{"formula": "monoclinic Sc3BAlN5", "sg": "Cm, #8", "xc": "PET-OMAD-S (machine-learned potential)", "mean atomic volume [Å³ per atom]": 10.3}
{"formula": "monoclinic Ti2PtNiSi4", "sg": "Pm, #6", "case": "biaxially strained by -0.5% in the (001) plane", "xc": "DFT-LDA", "longest Ni bond length in the first coordination shell [Å]": 2.367, "ε_⊥ (normal to the (001) plane) [%]": 0.519}
{"formula": "monoclinic Ge3Si2C", "sg": "Cm, #8", "case": "+4.5% shear deformation between [001] and [010]", "xc": "DFT (PBEsol)", "theoretical energy band gap [eV]": 0.00}
{"formula": "InAl3O6", "sg": "Cm", "case": "+0.5% biaxial strain in the (001) plane", "xc": "DFT (PBE)", "cell parameter a [Å]": 12.47, "lattice constant b [Å]": 3.085, "c [Å]": 5.848, "density [g/cm3]": 4.419, "⟨d_NN⟩ [Å]": 1.835, "shortest bond length from O to its first coordination sphere [Å]": 1.757}
{"formula": "Bi3SbTe6", "case": "sheet", "xc": "hybrid DFT (HSE06)", "E_vac − E_CBM [eV]": 4.27}
{"formula": "Li2TiWO6", "sg": "R3", "case": "at 6 GPa", "xc": "DFT (PBE)", "mean atomic volume [Å³ per atom]": 10.2}
{"formula": "orthorhombic Zr3HfO8", "sg": "Amm2, #38", "case": "under biaxial strain of +1.5% in the (001) plane, other dimensions fixed", "xc": "MACE-MPA-0+D3(BJ) (machine-learned potential)", "total energy per atom referenced to zero strain [meV atom⁻¹]": 8.901, "average in-plane stress (tensile positive) [GPa]": 8.055}
{"formula": "tetragonal Ti5C2N3", "sg": "I4/mmm, #139", "case": "biaxially strained by -0.5% in the (110) plane", "xc": "revTPSS", "average DOS within approximately ±0.2 eV of the Fermi level [states/eV per atom]": 0.323}
{"formula": "Pt6TiSi2", "sg": "P-6", "case": "at 9 GPa", "xc": "revPBE", "theoretical energy band gap [eV]": 0.00}
{"formula": "monoclinic TaMoCo3Ni3", "sg": "Pm, #6", "case": "biaxially strained by -2.25% in the (001) plane", "xc": "DFT (PBE)", "remark": "doubtful", "average DOS within approximately ±0.2 eV of the Fermi level [states/eV per atom]": 0.646}
{"formula": "trigonal Hf3CN2", "sg": "P-3m1, #164", "case": "lattice fixed to that of Ti3CN2", "xc": "DFT (PBEsol)", "⟨d_NN⟩ [Å]": 2.115, "⟨d_NN⟩ (Hf site, 6-fold coordination) [Å]": 2.118}
{"formula": "orthorhombic Co2Cu2Al", "sg": "Imm2, #44", "case": "uniaxial [100] strain of -1.5%, laterally clamped", "xc": "DFT (PBEsol)", "⟨d_NN⟩ [Å]": 2.448, "shortest bond length from Co to its first coordination sphere [Å]": 2.409, "longest Co bond length in the first coordination shell [Å]": 2.720}
{"formula": "Cs3NiCl5", "sg": "I4/mcm", "xc": "DFT (PBEsol)", "density [g/cm3]": 3.529, "⟨d_NN⟩ [Å]": 2.756, "cell parameter a [Å]": 9.027, "c [Å]": 14.66, "⟨d_NN⟩ (Ni site, 4-fold coordination) [Å]": 2.209, "observed": "a = 9.224, c = 14.551 Å (293 K, X-ray diffraction)"}
{"formula": "hexagonal Y2InGaSe6", "sg": "P-6m2, #187", "case": "at a pressure of 6 GPa", "xc": "DFT-LDA", "mean atomic volume [Å³ per atom]": 24.3}
{"formula": "monoclinic CoNiGeSi", "sg": "P21, #4", "case": "biaxially strained by +1% in the (001) plane", "xc": "DFT (PBE)", "longest Ge bond length in the first coordination shell [Å]": 2.910, "ε_⊥ (normal to the (001) plane) [%]": -1.048}
{"formula": "trigonal SiGe", "sg": "P-3m1, #164", "case": "biaxially strained by +1.2% in the (0001) plane", "xc": "GW (G0W0@PBE)", "remark": "doubtful: the step to a band edge, which was taken from another method's bands, may not hold here", "theoretical direct gap E_g,dir [eV]": 0.694}